MgCN2 in R-3m
functional: TPSSh
calculated largest energy gap near the Fermi level: 4.822 eV
calculated highest occupied to lowest unoccupied eigenvalue gap: 4.822 eV

orthorhombic GeSi11 in C222, As at the Ge position (As_Ge), 1 in 4
functional: optB88-vdW
calculated largest energy gap near the Fermi level: 0.725 eV
calculated highest occupied to lowest unoccupied eigenvalue gap: 0.000 eV

trigonal YSc4InN6 in P3m1, neutral vacant N site (Va_N) (site 1 of 6), 36-atom cell
functional: r²SCAN
calculated largest energy gap near the Fermi level: 0.723 eV
calculated highest occupied to lowest unoccupied eigenvalue gap: 0.000 eV

orthorhombic BaGa4O7 in Pmn2_1, Cd at the Ga position (Cd_Ga) (site 1 of 2), 1 in 16
functional: AM05
calculated largest energy gap near the Fermi level: 2.557 eV
calculated highest occupied to lowest unoccupied eigenvalue gap: 0.128 eV

beta-GaN, Cr at the Ga position (Cr_Ga), 6.25% Cr
functional: GGA-PBEsol
remark: doubtful
calculated largest energy gap near the Fermi level: 1.044 eV
experimental value: undoped GaN (zincblende, F-43m): band gap 3.3 eV (low temperature)

cinnabar CdTe in P3_121
functional: HSE06
calculated largest energy gap near the Fermi level: 0.885 eV
calculated highest occupied to lowest unoccupied eigenvalue gap: 0.885 eV
experimental value: CdTe (F-43m): band gap 1.45 eV (bulk)

Si2N2O in Cmc21, Sb substituting for O, 25% Sb
functional: GGA-PBEsol
calculated largest energy gap near the Fermi level: 2.227 eV
calculated highest occupied to lowest unoccupied eigenvalue gap: 0.100 eV

kesterite Cu2ZnSnS4, Co at the Zn position (Co_Zn), 1 in 4
functional: HSE06
calculated largest energy gap near the Fermi level: 1.345 eV
calculated highest occupied to lowest unoccupied eigenvalue gap: 1.345 eV
net spin magnetization integrated over the cell: 3 μ_B
largest local magnetic moment (spin contribution): 2.500 μ_B

orthorhombic CaTiO3 in Pnma
functional: HSE06
calculated largest energy gap near the Fermi level: 3.946 eV
calculated highest occupied to lowest unoccupied eigenvalue gap: 3.946 eV
experimental value: band gap 3.62 eV

HfSe3 in P21/m
functional: MS0
calculated largest energy gap near the Fermi level: 0.596 eV
calculated highest occupied to lowest unoccupied eigenvalue gap: 0.596 eV
experimental value: band gap 1.02 eV

orthorhombic Mg2VO3 in Immm, neutral vacant O site (Va_O) (site 2 of 2), 48-atom cell
functional: r2SCAN+rVV10
calculated largest energy gap near the Fermi level: 2.153 eV
calculated highest occupied to lowest unoccupied eigenvalue gap: 2.153 eV

Lu2Si2O7 in C2/m, Ge substituting for Si, 1 in 8
functional: M06-SX
calculated largest energy gap near the Fermi level: 6.573 eV
calculated highest occupied to lowest unoccupied eigenvalue gap: 6.573 eV
experimental value: undoped Lu2Si2O7 (C2/m): optical gap 7.15 eV (10 K, exciton peak in synchrotron VUV luminescence excitation)

orthorhombic Sr4FeSbO8 in Cmmm
functional: GW (G₀W₀@r2SCAN)
remark: not the ground state
calculated largest energy gap near the Fermi level: 3.457 eV
calculated highest occupied to lowest unoccupied eigenvalue gap: 3.457 eV

orthorhombic Al4CO4 in Cmc2_1, Ti at the Al position (Ti_Al) (site 2 of 3), 1 in 24
functional: evGW0@r2SCAN
calculated largest energy gap near the Fermi level: 3.482 eV
calculated highest occupied to lowest unoccupied eigenvalue gap: 2.093 eV

monoclinic BaHf2O5 in C2/m, Ca at the Ba position (Ca_Ba) (12-fold site), 1 in 6
functional: DD-r2SCANH
calculated largest energy gap near the Fermi level: 6.215 eV
calculated highest occupied to lowest unoccupied eigenvalue gap: 6.215 eV

rhombohedral SnGe3S2Se2 in R3m
functional: HSE06
calculated largest energy gap near the Fermi level: 0.294 eV
calculated highest occupied to lowest unoccupied eigenvalue gap: 0.294 eV

Bi2STeI2, Br at the I position (Br_I) (site 2 of 2) in a sheet, 1 in 12
functional: HSEsol
calculated largest energy gap near the Fermi level: 1.934 eV
calculated highest occupied to lowest unoccupied eigenvalue gap: 1.934 eV

trigonal Ga2AlN3 in P31m, neutral native Al interstitial (Al_i), 36-atom cell
functional: r²SCAN
calculated largest energy gap near the Fermi level: 1.757 eV
calculated highest occupied to lowest unoccupied eigenvalue gap: 0.000 eV
experimental value: Ga2AlN3 (alloy, P63mc): band gap 4.09 eV (film, photoluminescence peak)

B3 LiCl, neutral vacant Li site (Va_Li), 54-atom cell
functional: GGA-PBEsol
calculated largest energy gap near the Fermi level: 5.723 eV
calculated highest occupied to lowest unoccupied eigenvalue gap: 0.000 eV
experimental value: undoped LiCl (Fm-3m): band gap 9.5 eV (approximate, exciton absorption not clearly separated, optical absorption)

tetragonal CdIn2O4 in I4_1/amd, Y at the Cd position (Y_Cd), 1 in 4
functional: r2SCAN+D3(BJ)-ATM
calculated largest energy gap near the Fermi level: 1.658 eV
calculated highest occupied to lowest unoccupied eigenvalue gap: 0.000 eV

Ga5Al3As8 in P-4m2, Sn substituting for Ga (site 2 of 2), 1 in 20
functional: r2SCAN+rVV10
calculated largest energy gap near the Fermi level: 1.370 eV
calculated highest occupied to lowest unoccupied eigenvalue gap: 0.000 eV

LiNbO3-type ZnTiO3 in R3c
functional: LDA+U
calculated largest energy gap near the Fermi level: 3.214 eV
calculated highest occupied to lowest unoccupied eigenvalue gap: 3.214 eV
experimental value: ZnTiO3 (R-3): band gap 3.06 eV

trigonal Zr3Si5C8 in P3m1, B at the C position (B_C) (site 5 of 8), 1 in 24
functional: HSE06
calculated largest energy gap near the Fermi level: 1.318 eV
calculated highest occupied to lowest unoccupied eigenvalue gap: 1.318 eV
net spin magnetization integrated over the cell: 1 μ_B
largest local magnetic moment (spin contribution): 0.283 μ_B

Cd8STe7 in Amm2
functional: DD-RSH-CAM
calculated largest energy gap near the Fermi level: 1.568 eV
calculated highest occupied to lowest unoccupied eigenvalue gap: 1.568 eV